DFT results

| crystal | space group | system | functional | remark | result | observed |
|---|---|---|---|---|---|---|
| V₂SnBaO₈ | P-3m1 | - | DFT-r2SCAN | without LO-TO splitting | highest phonon wavenumber at q = 0 (without LO–TO splitting) 983 cm^-1 | - |
| PtRhWV | Pmmm | - | DFT-r2SCAN | - | average volume per atom 14.3 A^3/atom | - |
| Zr3MoRu2Si3 | Amm2 | - | optB86b-vdW | - | average volume per atom 16.1 A^3/atom | - |
| ordered CuIn₀.₅Al₀.₅Se₂ | I-4 | +1.5% biaxial strain in the (001) plane | DFT-HSE06 | - | calculated lowest direct bandgap 1.451 eV; energy relative to the unstrained structure 2.236 meV atom⁻¹; ⟨σ_∥⟩ (tension positive) 1.000 GPa | - |
| LaCN₂I | P2₁/m | - | DFT-PBEsol | - | highest Γ-point phonon frequency of the simulation cell 2000 cm^-1 | - |
| AlNb₈ | Fmmm | - | DFT-PBEsol | - | bulk elastic modulus 176 GPa | - |
| Sn₄Au₂Pd | R-3m | - | DFT (LDA) | - | DOS near E_F (about ±0.2 eV) 0.429 states/eV per atom | - |
| Li₆PO₅F | F-43m | - | SevenNet-l3i5 (machine-learned potential) | - | average volume per atom 10.7 A^3/atom | - |
| La₂O₃ (lanthanum sesquioxide) | R-3 | - | DFT (LDA) | - | average volume per atom 18.0 A^3/atom | La2O3 (Ia-3): volume = 18.62 Å³/atom (diffraction) |
| 1T-hafnium(IV) selenide | P-3m1 | -0.5% uniaxial strain along [0001] | rev-vdW-DF2 | without LO-TO splitting | highest phonon wavenumber at q = 0 (without LO–TO splitting) 215 cm^-1 | - |
| Hg₂SiSe₃S | P1 | - | DFT-r2SCAN | - | average volume per atom 25.8 A^3/atom | - |
| MoTiSi₂C₄ | P3m1 | at 8 GPa | DFT-HSE06 | - | lowest q = 0 optical phonon frequency ν_opt (minus sign if imaginary) 105.7 cm^-1 | - |
| FeMn₂Ti₃ | P4/mmm | -3% biaxial strain in the (001) plane | DFT-r2SCAN | doubtful; without LO-TO splitting | highest phonon wavenumber at q = 0 (without LO–TO splitting) 327 cm^-1 | - |
| ordered ZnS₀.₈Te₀.₂ | I-4m2 | - | DSH | - | calculated lowest direct bandgap 2.611 eV | - |
| Hf2S4Br3Cl | P1 | - | DFT (LDA) | - | electron effective mass m* 2.18 m0 | - |
| Mo₂WTaS₈ | P3m1 | on the lattice of TaWV2S8 | r²SCAN+D3(BJ) | - | mean distance to the closest neighbouring atom 2.417 angstrom; mean Mo-site bond distance (CN = 6) 2.409 angstrom | - |
| V₂Ag₂MgBaO₈ | P-3 | +1.5% uniaxial strain along [1-100] | DFT-r2SCAN | - | lowest q = 0 optical phonon frequency ν_opt (minus sign if imaginary) 47.64 cm^-1 | - |
| BiSbTe3 | P2/m | - | HSE06+D3(BJ) | - | average volume per atom 31.3 A^3/atom | - |
| ordered MgS₀.₂Se₀.₂Te₀.₆ | R3m | - | DFT-PBEsol | - | electron effective mass m* 0.20 m0 | - |
| ZnRhIrTa | I-4m2 | - | r²SCAN+rVV10 | - | calculated energy band gap 0.00 eV | - |
| Rb₂SeBr₄ | I4/mmm | - | DFT-r2SCAN | - | lattice parameter a 7.691 angstrom; cell length c 9.105 angstrom; mass density 3.512 g/cm³; mean distance to the closest neighbouring atom 2.885 angstrom; minimum first-shell distance around Se 2.620 angstrom; d_max from Se to its first coordination shell 2.620 angstrom | - |
| K2CaCdSb2 | P-4m2 | +2.4% uniaxial strain along [100] | DFT-r2SCAN | - | average volume per atom 35.3 A^3/atom | - |
| ZnAgNaSiTe₄ | I-4 | - | DFT-HSE06 | - | heat of formation -0.45 eV per atom | - |
| rhombohedral LaFeO3 | R-3c | +2.4% biaxial strain in the (0001) plane | DFT-r2SCAN | - | calculated energy band gap 0.00 eV | - |
| CsCl-type ruthenium monoaluminide | - | -4.5% uniaxial strain along [111] | r²SCAN+rVV10 | - | average volume per atom 12.9 A^3/atom | unstrained RuAl (Pm-3m): volume = 13.39 Å³/atom (diffraction) |
| Ta2Al | P63/mmc | - | DFT-PBEsol | - | lattice parameter a 4.614 angstrom; cell length c 5.449 angstrom; mass density 12.86 g/cm³; mean distance to the closest neighbouring atom 2.684 angstrom | Ta2Al (P42/mnm): density = 12.774 g/cm³ (X-ray) |
| InAl4N2As3 | I-4m2 | on the lattice of GaAl4N2As3 | DFT-PBEsol | - | DOS near E_F (about ±0.2 eV) 0.127 states/eV per atom | - |
| AgHg2InS4 | I-42m | - | DFT-r2SCAN | without LO-TO splitting | highest phonon wavenumber at q = 0 (without LO–TO splitting) 306 cm^-1 | - |
| K2ThBr6 | P-31m | +1% uniaxial strain along [11-20] | HSE06+D3(BJ) | - | calculated lowest direct bandgap 5.583 eV; energy relative to the unstrained structure 0.141 meV atom⁻¹; axial stress under uniaxial loading (tensile positive) 0.121 GPa | - |
| Cs2CaH2F2 | I4/mmm | at 4 GPa | BEEF-vdW | - | lowest q = 0 optical phonon frequency ν_opt (minus sign if imaginary) 55.86 cm^-1 | - |
| BiAsO₄ (bismuth orthoarsenate) | I4₁/a | - | DFT (LDA) | - | lowest q = 0 optical phonon frequency ν_opt (minus sign if imaginary) 85.98 cm^-1 | - |
| high-pressure clinoenstatite (magnesium metasilicate) | - | at 4 GPa | DFT-HSE06 | without LO-TO splitting | highest phonon wavenumber at q = 0 (without LO–TO splitting) 1097 cm^-1 | MgSiO3 (R-3) at ambient pressure: highest zone-centre phonon = 802 cm⁻¹ (powder, 293 K, Raman spectroscopy) |